Simulation summary

- CoPt2NiSi4 (Pm), at 6 GPa: WC DOS within ~0.2 eV of EF 0.282 states/eV per atom
- demicheleite-(Br) (BiSBr) (Pnma, #62), +2.25% uniaxial strain parallel to [010]: PBE+D3(BJ) hole effective mass (harmonic mean over directions) 0.753 mₑ, total energy per atom referenced to zero strain 1.848 meV atom⁻¹, applied uniaxial stress (σ > 0 for tension) 0.983 GPa
- rhombohedral NaFeO2 (R-3m, #166), -0.8% uniaxial strain parallel to [0001]: PBEsol calculated electronic band gap 0.00 eV
- monoclinic SnGe3Si2N8 (Pm, #6): LDA length of lattice vector a 7.859 Å, b-axis lattice constant 3.056 Å, cell parameter along the c axis 8.015 Å, density 4.987 g/cm³, mean NN distance 1.788 Å, angle β between the conventional lattice vectors a and c 119.1 °
- ZnO, free-standing 2D crystal, isotropic in-plane strain of +1.5%: PBE+D4+U total energy per atom referenced to zero strain 8.732 meV atom⁻¹, average in-plane stress σ2D (+ tensile, − compressive) 2.406 N/m
- monoclinic GaSe (C2/m, #12): rev-vdW-DF2 calculated lowest direct band-gap energy E_dir 1.263 eV; vs experiment: GaSe (phase not stated): smallest direct gap 2.0 eV (single crystal, 298 K, E0 reflection peak at zone centre, same for both polarizations)
- monoclinic NaCoMn2O6 (C2/m, #12): r2SCAN total magnetic moment per atom 0.60 Bohr magnetons per atom
- tetragonal CuO (P4_2/mmc, #131): revPBE calculated electronic band gap 0.00 eV
- rhombohedral GaInAsSb (R3m, #160), +1.5% uniaxial strain parallel to [0001]: LDA (remark: without LO-TO splitting) highest Γ-point phonon frequency 240 1/cm
- SnGe (P3m1): GFN1-xTB (tight binding) Hill-averaged shear modulus GH 11.62 GPa, Young's modulus E in the Hill approximation 32.73 GPa, c11 68.23 GPa, c12 54.53 GPa, c13 47.57 GPa, c33 100.2 GPa
- TaWNbP3 (Cm): PET-OMAD-S (machine-learned potential) volume 15.0 Å^3/atom
- rhombohedral KTaO3 (R3m, #160): r2SCAN (remark: doubtful) hole effective mass (harmonic mean over directions) 1.477 mₑ
- CeLiBi (F-43m): PBE Fermi velocity averaged over the Fermi surface 0.864 10⁵ m/s, DOS spin polarization near EF 85.38 %, largest local spin magnetic moment μ_spin 1.024 μB
- orthorhombic YSc2N3 (Cmcm, #63), -0.75% uniaxial strain parallel to [010]: HSE06 calculated electronic band gap 1.55 eV
- orthorhombic Pt4Ni2Ge2Si (Amm2, #38), -2% isotropic strain within the (001) plane: PBEsol longest Si–neighbour distance in the first coordination sphere 2.570 Å, perpendicular strain ε⊥ along the (001) normal 2.300 %
- WTiSi2 (Pmm2), +1% biaxial strain in the (001) plane: r2SCAN length of lattice vector a 3.097 Å, b-axis lattice constant 4.052 Å, cell parameter along the c axis 4.682 Å, density 8.137 g/cm³, mean NN distance 2.617 Å, shortest Ti–X distance (X in the first shell) 2.637 Å
- trigonal TiPb2S6 (P-3m1, #164), +1.5% isotropic strain within the (0001) plane: PBE0 (remark: doubtful: the step to a band edge, which was taken from another method's bands, may not hold here) calculated lowest direct band-gap energy E_dir 1.678 eV
- hexagonal MoReS3Se (P-6m2, #187): PBE+D3(BJ) length of lattice vector a 3.138 Å, cell parameter along the c axis 24.69 Å, density 7.213 g/cm³, mean NN distance 2.418 Å, shortest S–X distance (X in the first shell) 2.362 Å, longest S–neighbour distance in the first coordination sphere 2.399 Å
- In3Al3N4As2 (P3m1), -0.75% biaxial strain in the (0001) plane: r2SCAN volume 16.6 Å^3/atom
- B2 AuZn (Pm-3m, #221): LDA volume 14.9 Å^3/atom; vs experiment: volume 15.48 Å³/atom (diffraction)
- rhombohedral CoFe (R-3m, #166), +1.5% uniaxial strain parallel to [0001]: r2SCAN DOS within ~0.2 eV of EF 0.718 states/eV per atom, Fermi velocity averaged over the Fermi surface 3.751 10⁵ m/s, DOS spin polarization near EF -64.57 %, largest local spin magnetic moment μ_spin 2.763 μB; vs experiment: unstrained CoFe (Pm-3m): ordered moment 2.9 μB (for Fe, ordered alloy, neutron diffraction and magnetometer)
- hexagonal ordered Sr0.5Ca0.5Pt5 (P6/mmm, #191): r2SCAN volume 18.4 Å^3/atom
- monoclinic ordered Ge0.25Si0.75 (Cm, #8), +1% uniaxial strain parallel to [001]: PBE longest Ge–neighbour distance in the first coordination sphere 2.496 Å, average lateral strain -0.174 %
- LiGa2 (P6/mmm): PBEsol (remark: doubtful) density of states at the Fermi energy 0.319 states/eV per atom, Fermi velocity averaged over the Fermi surface 9.103 10⁵ m/s
- tetragonal PbSnSeTe (P4/mmm, #123), +2.4% isotropic strain within the (001) plane: PBE volume 33.1 Å^3/atom
- AlAs (Pa-3): GFN1-xTB (tight binding) bulk modulus B 67 GPa; vs experiment: AlAs (zincblende, F-43m): bulk modulus 77 GPa
- tetragonal GeFe2O4 (I-42m, #121): PBE (remark: not the ground state) density 4.416 g/cm³, mean NN distance 1.851 Å, length of lattice vector a 5.292 Å, cell parameter along the c axis 6.668 Å, avg. NN distance at the Fe site (4 neighbors) 2.023 Å; vs experiment: GeFe2O4 (spinel, Fd-3m): density 5.55 g/cm³
- orthorhombic TiWO5 (Pmc2_1, #26): PET-OMAD-S (machine-learned potential) bulk modulus B 17 GPa
- TiTa5Al2C4 (P3m1): PET-MAD-S 1.6 (machine-learned potential) c44 156.2 GPa
- In3Ga2AlP6 (Cm), -1% uniaxial strain along [100]: PBEsol+D3(BJ) calculated lowest direct band-gap energy E_dir 0.988 eV
- ZnSiO3 (Ibam): PBE (remark: doubtful) energy per atom referenced to the C2/m structure -190.9 meV atom⁻¹
- cubic LaYOsMg (F-43m, #216): PBE volume 23.9 Å^3/atom